{"formula": "Pt2PdNiSi4", "sg": "Pm", "xc": "MACE-MPA-0 (machine-learned potential)", "volume per atom [Å^3/atom]": 14.4}
{"formula": "AgNbS3 (silver niobium sulfide)", "sg": "R3c, rhombohedral", "case": "+1.2% uniaxial strain along [1-100]", "xc": "MACE-MPA-0+D3(BJ) (machine-learned potential)", "volume per atom [Å^3/atom]": 19.6}
{"formula": "β-Li3N", "sg": "P63/mmc", "experiment": "Li3N (P6/mmm): volume 11.36 Å³/atom (diffraction)", "xc": "MACE-MPA-0 (machine-learned potential)", "volume per atom [Å^3/atom]": 8.6}
{"formula": "Y2Zn17 intermetallic", "sg": "R-3m, rhombohedral", "case": "+2.4% uniaxial strain along [0001]", "experiment": "unstrained Y2Zn17 (R-3m): volume 16.07 Å³/atom (diffraction)", "xc": "PET-OMat-S (machine-learned potential)", "volume per atom [Å^3/atom]": 16.3}
{"formula": "trigonal Se", "sg": "P3221", "experiment": "volume 27.26 Å³/atom (diffraction)", "xc": "PET-OMat-S+D3(BJ) (machine-learned potential)", "volume per atom [Å^3/atom]": 25.3}
{"formula": "ordered Mg0.5Zn0.5Sn2O5", "sg": "Amm2, orthorhombic", "case": "-1% biaxial strain in the (001) plane", "xc": "rigid-ion Morse (force field)", "volume per atom [Å^3/atom]": 12.8}
{"formula": "Hg3Zn3S5Se", "sg": "P3m1, trigonal", "xc": "MACE-MPA-0 (machine-learned potential)", "volume per atom [Å^3/atom]": 24.0}
{"formula": "CuPt-ordered In0.5Ga0.5As", "sg": "R3m, rhombohedral", "xc": "rSCAN", "volume per atom [Å^3/atom]": 25.6}
{"formula": "MnFeNi2 intermetallic", "sg": "Pmmm, orthorhombic", "case": "-2% biaxial strain in the (001) plane", "xc": "DFT-PBEsol", "volume per atom [Å^3/atom]": 10.6}
{"formula": "MgPbS2 (magnesium lead sulfide)", "sg": "Pmmn, orthorhombic", "case": "+2% uniaxial strain along [100]", "xc": "MACE-MPA-0 (machine-learned potential)", "volume per atom [Å^3/atom]": 22.8}
{"formula": "ordered Li3Ta0.5Nb0.5O8", "sg": "C2, monoclinic", "xc": "SevenNet-l3i5 (machine-learned potential)", "volume per atom [Å^3/atom]": 11.4}
{"formula": "K10N3I", "sg": "P-6m2", "xc": "PW91", "volume per atom [Å^3/atom]": 36.9}
{"formula": "Sr2MgReO6 (strontium magnesium rhenium oxide)", "sg": "Fm-3m, cubic", "experiment": "Sr2MgReO6 (I4/mmm): volume 12.30 Å³/atom (diffraction)", "xc": "DFT-r2SCAN", "volume per atom [Å^3/atom]": 12.2}
{"formula": "Ge2Sn5C5", "sg": "Cm, monoclinic", "xc": "PET-OMAD-S (machine-learned potential)", "remark": "doubtful: it relaxed to a cell whose proportions differ from the given one's by over 8%", "volume per atom [Å^3/atom]": 17.6}
{"formula": "LaIrGe3 (lanthanum iridium germanide)", "sg": "I4mm, tetragonal", "case": "+2% biaxial strain in the (001) plane", "xc": "MACE-MPA-0 (machine-learned potential)", "volume per atom [Å^3/atom]": 20.8}
{"formula": "Ge5Sn3", "sg": "Pmm2", "xc": "DFT-PBEsol", "volume per atom [Å^3/atom]": 27.1}
{"formula": "rutile CuF2", "sg": "P4_2/mnm, tetragonal", "case": "+2.4% biaxial strain in the (001) plane", "experiment": "unstrained CuF2 (P21/c): volume 11.45 Å³/atom (diffraction)", "xc": "DFT-PBEsol", "volume per atom [Å^3/atom]": 11.4}
{"formula": "Hf3P2Se2S", "sg": "Amm2, orthorhombic", "case": "at 1.5 GPa", "xc": "DFT-PBE", "volume per atom [Å^3/atom]": 20.0}
{"formula": "Ba2SrO3 (barium strontium oxide)", "sg": "P-3m1, trigonal", "xc": "PW91", "volume per atom [Å^3/atom]": 20.4}
{"formula": "Cd6ZnS7 (cadmium zinc sulfide)", "sg": "I-4m2, tetragonal", "xc": "DFT (LDA)", "volume per atom [Å^3/atom]": 23.2}
{"formula": "CaMg14Nb", "sg": "P-6m2", "case": "-1.6% biaxial strain in the (0001) plane", "xc": "r²SCAN+D3(BJ)", "volume per atom [Å^3/atom]": 21.8}
{"formula": "Cs2Ga2Br3F3", "sg": "R3m, rhombohedral", "xc": "PET-MAD-S 1.6 (machine-learned potential)", "volume per atom [Å^3/atom]": 27.9}
{"formula": "MgZr2O5 (magnesium zirconium oxide)", "sg": "Cmcm, orthorhombic", "xc": "DFT-r2SCAN", "volume per atom [Å^3/atom]": 13.5}
{"formula": "SnGeSi", "sg": "P3m1, trigonal", "xc": "PET-OMAD-S (machine-learned potential)", "volume per atom [Å^3/atom]": 25.5}